| Crystal | Symmetry | Case | Theory | Result | measured |
|---|---|---|---|---|---|
| chalcopyrite AgGaTe$_2$ | - | - | r²SCAN | mass density 5.85 g/cm3; E$_{hull}$ (compound itself excluded from the hull) -40 meV per atom; cohesive energy E$_c$ 2.90 eV/atom | density 6.05 g/cm³ (chalcopyrite, X-ray), cohesive energy 2.81 eV per atom (heat of atomization) |
| Ta2N | P-31m | - | r²SCAN | mass density 15.68 g/cm3; E$_{hull}$ (compound itself excluded from the hull) -107 meV per atom; cohesive energy E$_c$ 7.89 eV/atom; D(E$_F$) 0.29 per eV per atom | Ta2N (P63/mmc): cohesive energy 7.98 eV per atom (atomization enthalpy at 298 K, thermochemical cycle); Ta2N (hexagonal, P63/mmc): density 15600 kg/m³ |
| RbNiH3 | P63/mmc | - | r²SCAN | mass density 3.53 g/cm3; E$_{hull}$ (compound itself excluded from the hull) -18 meV per atom; cohesive energy E$_c$ 2.74 eV/atom | - |
| orthorhombic perovskite CaVO$_3$ | - | - | r2SCAN+U | mass density 4.29 g/cm3; E$_{hull}$ (compound itself excluded from the hull) -3 meV per atom | density 4.291 g/cm³ (perovskite type, X-ray cell volume) |
| Tm-Ir-Ga compound Tm$_2$IrGa$_3$ | Cm, #8 | - | r²SCAN | mass density 10.80 g/cm3; E$_{hull}$ (compound itself excluded from the hull) 51 meV per atom; D(E$_F$) 0.51 per eV per atom | - |
| rubidium cobalt iodide (Rb$_3$CoI$_5$) | Pnma, #62 | - | r2SCAN+U+rVV10 | mass density 4.16 g/cm3; E$_{hull}$ (compound itself excluded from the hull) -3 meV per atom | - |
| iron aluminum germanide (Fe$_3$Al$_2$Ge) | P6$_3$/mmc, #194 | - | r²SCAN | mass density 6.22 g/cm3; E$_{hull}$ (compound itself excluded from the hull) 52 meV per atom; cohesive energy E$_c$ 4.32 eV/atom; D(E$_F$) 0.33 per eV per atom | - |
| Gd$_2$Fe$_2$CP$_2$ | C2/m, #12 | - | r²SCAN | mass density 7.55 g/cm3; E$_{hull}$ (compound itself excluded from the hull) 160 meV per atom; cohesive energy E$_c$ 5.40 eV/atom; D(E$_F$) 0.46 per eV per atom | - |
| Y-Ni-Cu compound YNi$_4$Cu$_8$ | I4/mmm, #139 | - | r²SCAN | mass density 8.54 g/cm3; E$_{hull}$ (compound itself excluded from the hull) 35 meV per atom; cohesive energy E$_c$ 4.24 eV/atom; D(E$_F$) 0.48 per eV per atom | - |
| terbium platinum germanide (Tb$_2$PtGe$_3$) | P6/mmm, #191 | - | r²SCAN | mass density 9.78 g/cm3; E$_{hull}$ (compound itself excluded from the hull) 6 meV per atom; D(E$_F$) 0.32 per eV per atom | - |
| C40 NbGe$_2$ | - | - | r²SCAN | mass density 8.15 g/cm3; E$_{hull}$ (compound itself excluded from the hull) -35 meV per atom; cohesive energy E$_c$ 5.05 eV/atom; D(E$_F$) 0.47 per eV per atom | density 8.295 g/cm³ (CrSi2 type, X-ray density) |
| alpha-ThC2 | C2/c | - | r²SCAN | mass density 9.05 g/cm3; E$_{hull}$ (compound itself excluded from the hull) -77 meV per atom; cohesive energy E$_c$ 7.45 eV/atom; D(E$_F$) 0.34 per eV per atom | density 8.96 g/cm³ (monoclinic), cohesive energy 7.35 eV per atom (monoclinic, atomization energy from thermochemical data at 298 K) |
| YFe4Ge2 | Pnnm | no spin | r²SCAN | mass density 7.94 g/cm3; cohesive energy E$_c$ 4.28 eV/atom; D(E$_F$) 1.554 per eV per atom | - |
| CaTh3As4 | Pm-3m | - | r²SCAN | mass density 7.93 g/cm3; E$_{hull}$ (compound itself excluded from the hull) -10 meV per atom; cohesive energy E$_c$ 5.54 eV/atom; D(E$_F$) 0.32 per eV per atom | - |
| Hf4BN3 | Pm-3m | - | r²SCAN | mass density 13.15 g/cm3; E$_{hull}$ (compound itself excluded from the hull) 0 meV per atom; cohesive energy E$_c$ 7.42 eV/atom; D(E$_F$) 0.26 per eV per atom | - |
| K6MgH8 | Fm-3m | - | r²SCAN | mass density 1.40 g/cm3; E$_{hull}$ (compound itself excluded from the hull) 43 meV per atom; cohesive energy E$_c$ 1.98 eV/atom | - |
| barium gadolinium zinc germanide (BaGdZn$_2$Ge$_2$) | P-3m1, #164 | - | r²SCAN | mass density 6.61 g/cm3; E$_{hull}$ (compound itself excluded from the hull) 17 meV per atom; cohesive energy E$_c$ 3.45 eV/atom; D(E$_F$) 0.35 per eV per atom | - |
| Y-Sc-Rh compound Y$_3$Sc$_2$Rh$_3$ | Cmcm, #63 | - | r²SCAN | mass density 6.24 g/cm3; E$_{hull}$ (compound itself excluded from the hull) 29 meV per atom; cohesive energy E$_c$ 5.36 eV/atom; D(E$_F$) 0.65 per eV per atom | - |
| Na2W2O7 | Cmc21 | - | r²SCAN | mass density 6.34 g/cm3; E$_{hull}$ (compound itself excluded from the hull) 9 meV per atom; cohesive energy E$_c$ 5.77 eV/atom | - |
| LiH | Fm-3m | - | r²SCAN | mass density 0.82 g/cm3; E$_{hull}$ (compound itself excluded from the hull) -126 meV per atom; cohesive energy E$_c$ 2.42 eV/atom | density 0.8 g/cm³ (rock-salt), cohesive energy 2.49 eV per atom (with the zero-point energy taken out) |
| HfZrNi4B4 | P4/mmm | no spin | r²SCAN | mass density 8.92 g/cm3; cohesive energy E$_c$ 6.21 eV/atom; D(E$_F$) 0.514 per eV per atom | - |
| wurtzite-stannite Cu$_2$MgSiS$_4$ | - | - | r²SCAN | mass density 3.43 g/cm3; E$_{hull}$ (compound itself excluded from the hull) 2 meV per atom; cohesive energy E$_c$ 4.09 eV/atom | density 3.392 g/cm³ (orthorhombic, from X-ray cell) |
| Zr-Rh-Al compound Zr$_6$Rh$_7$Al$_{16}$ | Fm-3m, #225 | - | r²SCAN | mass density 6.11 g/cm3; E$_{hull}$ (compound itself excluded from the hull) -17 meV per atom; cohesive energy E$_c$ 5.37 eV/atom; D(E$_F$) 0.49 per eV per atom | - |
| CsTa(PO4)2 | C2/m | - | r2SCAN+rVV10 | mass density 4.27 g/cm3; E$_{hull}$ (compound itself excluded from the hull) -22 meV per atom; cohesive energy E$_c$ 5.96 eV/atom | - |
| Fe-Pt compound Fe$_3$Pt | Fm-3m, #225 | - | r²SCAN | mass density 11.59 g/cm3; E$_{hull}$ (compound itself excluded from the hull) 26 meV per atom; cohesive energy E$_c$ 5.10 eV/atom; D(E$_F$) 0.58 per eV per atom | - |
| zirconium aluminum nitride (Zr$_5$Al$_3$N) | P6$_3$/mcm, #193 | - | r²SCAN | mass density 5.53 g/cm3; E$_{hull}$ (compound itself excluded from the hull) 53 meV per atom; cohesive energy E$_c$ 5.68 eV/atom; D(E$_F$) 0.63 per eV per atom | - |
| strontium bismuth selenide (SrBi$_2$Se$_4$) | R-3m, #166 | - | rev-vdW-DF2 | mass density 6.60 g/cm3; E$_{hull}$ (compound itself excluded from the hull) 29 meV per atom | - |
| yttrium iridium germanide (Y$_3$IrGe$_3$) | C2/m, #12 | - | r²SCAN | mass density 7.56 g/cm3; E$_{hull}$ (compound itself excluded from the hull) 12 meV per atom; cohesive energy E$_c$ 5.44 eV/atom; D(E$_F$) 0.52 per eV per atom | - |
| Ta2Mn3Si | P63/mmc | - | r²SCAN | mass density 11.39 g/cm3; E$_{hull}$ (compound itself excluded from the hull) -14 meV per atom; cohesive energy E$_c$ 5.37 eV/atom; D(E$_F$) 0.74 per eV per atom | - |
| CuInSiTe4 | I-4 | - | r2SCAN+rVV10 | mass density 5.67 g/cm3; E$_{hull}$ (compound itself excluded from the hull) 18 meV per atom; cohesive energy E$_c$ 3.31 eV/atom | - |
| hafnium titanium nitride (HfTi$_5$N$_5$) | C2/m, #12 | - | r²SCAN | mass density 6.84 g/cm3; E$_{hull}$ (compound itself excluded from the hull) 36 meV per atom; cohesive energy E$_c$ 6.69 eV/atom; D(E$_F$) 0.50 per eV per atom | - |
| rubidium lithium cadmium oxide (RbLiCdO$_2$) | C2/m, #12 | - | r²SCAN | mass density 4.85 g/cm3; E$_{hull}$ (compound itself excluded from the hull) 0 meV per atom; cohesive energy E$_c$ 3.29 eV/atom | - |